How well do first-principles methods describe KS2O3 (Cc)?

Volume: calculated: r²SCAN+rVV10 17.5 Å³/atom; DFT-r2SCAN 18.34 Å³/atom | measured: 18.19 Å³/atom (diffraction)
Formation energy: calculated: r²SCAN+rVV10 -1.497 eV/atom; DFT-r2SCAN -1.464 eV/atom | measured: -1766 kJ/mol for K2S4O6, or -1.525 eV/atom (formation enthalpy, monoclinic); -422 kcal/mol for K2S4O6, or -1.52 eV/atom (formation enthalpy, monoclinic)
Density: calculated: r²SCAN+rVV10 2.39 g/cm³; DFT-r2SCAN 2.28 g/cm³ | measured: 2.296 g/cm³; 2.29 g/cm³